Q: What does HSE06 give for InAl2N3 (Cc) (constrained to the GaAl2N3 lattice)?
A: The calculated electronic band gap is 3.82 eV.

Task: estimate the HSE06 result for In2AgZn (P4mm).
Answer: calculated electronic band gap 0.00 eV

Q: What does HSE06 give for BaAgAsSe3 (P2_1/m) (constrained to the BaAgSbSe3 lattice)?
A: The calculated electronic band gap is 0.21 eV.

Q: What does r²SCAN+D3(BJ) give for GaB2P3 (P3m1)?
A: The calculated electronic band gap is 0.34 eV.

Task: estimate the PBEsol+D3(BJ) result for Al2InB2As5 (Cm).
Answer: calculated electronic band gap 0.27 eV

Task: estimate the r²SCAN+rVV10 result for Sb2SeTe2 (C2/m).
Answer: calculated electronic band gap 0.16 eV
In experiments on Sb2SeTe2 (alloy, R-3m), the band gap is 0.24 eV (300 K, infrared transmission).

Q: What does HSE06 give for Al5P2As2Sb (Imm2)?
A: The calculated electronic band gap is 1.29 eV.

Task: estimate the SG4 result for LaCoNiGa5 (Imm2).
Answer: calculated electronic band gap 0.00 eV

Task: estimate the HSE06+D3 result for Al2SeSI2 (P-1).
Answer: calculated electronic band gap 2.79 eV

Task: estimate the PBEsol result for Mn2OSe (I-42d) (remark: not the ground state).
Answer: calculated electronic band gap 0.00 eV

Task: estimate the r2SCAN result for SrIrZn2 (Cm).
Answer: calculated electronic band gap 0.00 eV

Task: estimate the HSE06 result for BeHg4S4Te (R3m).
Answer: calculated electronic band gap 0.00 eV

Task: estimate the EV93 result for Sc6GaN7 (R-3).
Answer: calculated electronic band gap 0.60 eV

Task: estimate the GAM result for TiTaGaC (P-3m1) (biaxially strained by +3% in the (0001) plane).
Answer: calculated electronic band gap 0.00 eV

Q: What does HSE06+D3(BJ) give for As2Se3 (P-3m1)?
A: The calculated electronic band gap is 0.92 eV.
In the lab, As2Se3 (amorphous) shows an optical gap of 1.75 eV (approximate).

Q: What does rSCAN give for CdAlAsS (R3m)?
A: The calculated electronic band gap is 1.70 eV.